Simulation summary

1. copper(II) aluminate spinel: revPBE net moment 0.14 μB/atom
2. ZrCuRbS3 in Cmcm: PBE0 energy of formation -1.45 eV/atom
3. Cu3Mg(OH)6Cl2 in P-3m1: HSE06+D3 energy of formation -1.18 eV/atom
4. rock-salt BaS in Fm-3m: BLYP static permittivity 15.7; vs measured: static permittivity 11.3
5. ZrGeO4 in I41/a: r2SCANh lattice constant a 4.860 Å, lattice constant c 10.561 Å; vs measured: a = 4.866, c = 10.55 Å
6. cubic Laves phase lanthanum dialuminide in Fd-3m: r2SCAN+rVV10 bulk modulus 72 GPa; vs measured: bulk modulus 69 GPa
7. TbVO4 in I41/amd: LDA energy of formation -3.35 eV/atom
8. tetragonal cerium(III) vanadate in I4_1/amd: rVV10 net moment 0.17 μB/atom
9. CuAlTe2 in I-42d, on the r2SCAN+rVV10 structure: r2SCANh calculated least direct gap 2.32 eV; vs measured: band gap 2.06 eV
10. hexagonal tantalum disilicide: MS2 net moment 0.00 μB/atom
11. β-trigermanium tetranitride: r²SCAN energy of formation -0.14 eV/atom; vs measured: Ge3N4 (phase not stated): formation enthalpy -15.1 kcal/mol (298 K)
12. B1 sodium iodide, at the r2SCAN+rVV10 geometry: HSE (remark: on the structure from r²SCAN+rVV10) electronic permittivity 3.22; vs measured: electronic permittivity 2.93
13. tetragonal barium tungsten oxide: HSEsol (remark: the highest of several in any direction) LO phonon at Γ 928 cm⁻¹
14. alpha-Sn2Hg3K2S8: HSEsol lattice constant a 19.574 Å, lattice constant b 9.826 Å, lattice constant c 8.535 Å; vs measured: a = 19.563, b = 9.853, c = 8.467 Å (293 K, diffraction, on the paper's own axes)
15. GaSm4SbS9 in Aea2: r²SCAN (remark: 4f levels left out) calculated band gap 2.57 eV; vs measured: band gap 2.23 eV (orthorhombic)
16. bcc elemental iron in Im-3m: revPBE+D3 isotropic shear modulus 101 GPa, isotropic Young's modulus 262 GPa, isotropic Poisson's ratio 0.294, elastic constant C11 310 GPa, elastic constant C12 163 GPa, elastic constant C13 163 GPa; vs measured: shear modulus 81.6 GPa (293 K), Young's modulus 207 GPa (α, bcc, 298 K), Poisson's ratio 0.286 (298 K, approximate), C11 237 GPa (α, single crystal), C12 138.1 GPa (bcc)
17. Ti2GaN in P63/mmc: rev-vdW-DF2 isotropic shear modulus 112 GPa, isotropic Young's modulus 274 GPa, isotropic Poisson's ratio 0.221, elastic constant C11 306 GPa, elastic constant C12 81.6 GPa, elastic constant C13 103 GPa
18. Ti2Na2As2O in I4/mmm: PBE+D3 lattice constant a 4.027 Å, lattice constant c 14.962 Å; vs measured: a = 4.07, c = 15.288 Å (anti-K2NiF4 type)
19. zinc-blende aluminum monophosphide: revPBE static permittivity 10.3; vs measured: static permittivity 9.8 (compilation)
20. PdCrO2 in R-3m: AM05 volume 10.8 Å³/atom
21. LaSbS2Br2 in P2_1/c: optB88-vdW lattice constant a 8.813 Å, lattice constant b 9.269 Å, lattice constant c 17.256 Å, cell angle β 104.48 degrees
22. Th3Si2 in P4/mbm: BEEF-vdW energy of formation -0.66 eV/atom; vs measured: formation enthalpy -279.6 kJ/mol, or -0.5796 eV/atom (298 K)
23. chromium dichloride (CrCl2) in Pnnm: PBE0 lattice constant a 6.269 Å, lattice constant b 6.911 Å, lattice constant c 3.459 Å; vs measured: a = 5.957, b = 6.621, c = 3.48 Å (diffraction, on the paper's own axes)
24. cubic gallium monoarsenide: LAK TO phonon at Γ 263 cm⁻¹; vs measured: zone-centre TO phonon 269 cm⁻¹ (300 K, Raman)